We ran HSE06 on Ni3NaK2H9 in R-3m and found that its calculated E_g is 2.76 eV.
We ran r²SCAN+rVV10 on YBa2Sb3Te8 in P2_1/m and found that its calculated density is 5.85 g/cm^3, its formation energy with respect to competing phases is 19 meV per atom and its cohesive energy of the solid is 3.61 eV atom⁻¹.
We ran HSE06 on Ba7ThB6O18 in R-3 and found that its calculated lowest direct bandgap is 6.02 eV and its calculated band gap in the presence of spin-orbit coupling is 5.92 eV.
When uvarovite garnet Cr2Ca3Si3O12 is calculated with r²SCAN, the net magnetic moment μ is 0.00 μB per atom.
When W3BeO7 in P6_3 is calculated with r²SCANh, the net magnetic moment μ is 0.00 μB per atom.
When GaNb6As in Pm-3 is calculated with r²SCAN+rVV10, the average volume per atom is 16.9 Å^3/atom.
We ran r²SCAN+rVV10 on PdP2 in C2/c and found that its E_f is -0.49 eV atom⁻¹.
When TaIn3Se4 in I-43m is calculated with r²SCAN, the electronic part of the relative permittivity at the r²SCAN level is 9.08.
When the (11-28) BeZr4B7 surface in P-6m2 is calculated with r²SCAN, the γ_surf is 2.95 J/m2.
When Rh3Fe2LiO8 in P4_332 (temperature: 300, grain: 50) is calculated with r²SCAN+U, the four-phonon scattering fraction for heat-carrying modes at 300 K from the Boltzmann transport equation with r2SCAN+U is 3.7 %, the thermal-conductivity-weighted median phonon mean free path Λ_50 at 300 K (Boltzmann transport, r2SCAN with Hubbard U) is 272.5 nm and the κ_L/κ_L,bulk for 50 nm grains at 300 K (r2SCAN+U) is 23 %.
We ran r²SCAN on sodium zinc antimonide in Pnma and found that its incompressibility is 43 GPa.
When Al2Co4O9 in P-3c1 (start: r²SCAN) is calculated with G₀W₀@r²SCAN, the smallest direct energy gap from single-shot GW with r²SCAN orbitals and eigenvalues is 2.23 eV and the difference between the direct and fundamental band gaps (G0W0 from r2SCAN) is 0.04 eV.
In the lab, RuP4 (P21/c) shows a density of 4.86 g/cm³ (r (CdP4 type), 298 K, X-ray density). We ran r²SCAN on α-ruthenium tetraphosphide and found that its calculated density is 4.82 g/cm^3, its formation energy with respect to competing phases is 17 meV per atom and its cohesive energy of the solid is 4.48 eV atom⁻¹.
When Pd6HfSc in Fm-3m is calculated with r²SCAN, the net magnetic moment μ is 0.00 μB per atom.
When Be2Pd in P6_3/mmc is calculated with r²SCAN, the shear elastic modulus is 73 GPa and the elastic modulus is 192 GPa.
We ran r²SCAN on Cu2Nd14P6S7 in Pmmm (remark: 4f moments left out) and found that its net magnetic moment μ is 0.00 μB per atom.
We ran HSE06 on LiCu3Ge2O6 in C2/m and found that its calculated E_g is 2.51 eV.
Measurements on VF2 (P42/mnm) find a density of 3.96 g/cm³ (293 K). We ran r²SCAN+U+rVV10 on vanadium(II) fluoride in Pmmn and found that its calculated density is 4.11 g/cm^3 and its formation energy with respect to competing phases is 178 meV per atom.
When rhombohedral perovskite LAO (temperature: 600) is calculated with HSE06, the largest eigenvalue of the κ_l tensor at 600 K (HSE06 + BTE) is 5.81 W m-1 K-1, the isotropic average of κ_l at 600 K in the absence of isotopic disorder (HSE06 Boltzmann transport calculation) is 5.09 W m-1 K-1, the relative contribution of four-phonon processes to the scattering of heat-carrying modes at 600 K, from the Boltzmann transport equation with HSE06 is 16.0 %, the phonon mean free path at which the normalized cumulative κ_L reaches 0.5 (BTE with HSE06, T = 600 K) is 1.6 nm, the lattice thermal conductivity along the a axis at 600 K from the Boltzmann transport equation with HSE06 is 4.72 W m-1 K-1 and the κ_ph,b (600 K, HSE06 BTE) is 4.72 W m-1 K-1.
When MnCo2Al3 in P4/mmm is calculated with r²SCAN, the E_f is -0.45 eV atom⁻¹.
When the (010) Ga2Au4Na surface in P2_1/c is calculated with r²SCAN+rVV10, the vacuum work function is 3.88 eV.
Experiment gives CuFe (alloy, Fm-3m) a saturation moment per atom of 1.162 μB (0 K, saturation magnetization). When CuFe in P4/mmm is calculated with OFR2, the net magnetic moment μ is 1.36 μB per atom.
Experimentally, CdS (P63mc) has a formation enthalpy of -162 kJ/mol (α (hexagonal), 298 K). We ran HSE06+D3 on wurtzite cadmium sulphide in P6_3mc and found that its E_f is -0.74 eV atom⁻¹.
We ran r²SCAN on LiSiAsO5 in P-1 and found that its E_f is -2.06 eV atom⁻¹.
We ran phonons alone in r²SCAN, at 300 K on Ir3Mg2Dy in P-3m1 and found that its electron mean free path λ at 300 K (r2SCAN) is 21.6 nm.
We ran r²SCAN on La2SrB15H2 in I4/mmm and found that its average volume per atom is 10.4 Å^3/atom.
We ran r²SCAN+rVV10 on the (201) CdAs4 surface in P4_12_12 (remark: may be polar) and found that its γ_surf is 0.68 J/m2.
We ran HSE06 on Mg16Cr3S19 in R3 (temperature: 300) (remark: without scattering by spins) and found that its largest eigenvalue of the κ_l tensor at 300 K (HSE06 + BTE) is 4.49 W m-1 K-1, its isotropic average of κ_l at 300 K in the absence of isotopic disorder (HSE06 Boltzmann transport calculation) is 4.45 W m-1 K-1, its lattice thermal conductivity along the a axis at 300 K from the Boltzmann transport equation with HSE06 is 4.39 W m-1 K-1, its κ_ph,b (300 K, HSE06 BTE) is 4.39 W m-1 K-1 and its lattice thermal conductivity along the c axis at 300 K (BTE, HSE06) is 4.49 W m-1 K-1.
When wolframite indium tantalate is calculated with HSE06, the calculated lowest direct bandgap is 5.50 eV.
When AlIn2Li3Te6 in I-42d is calculated with HSE06, the calculated lowest direct bandgap is 2.50 eV.
We ran r²SCAN on the (112) zirconium monosilicide surface in I4_1/amd and found that its γ_surf is 1.58 J/m2.
We ran r²SCAN+U on WMgOF5 in P4 and found that its average volume per atom is 14.3 Å^3/atom.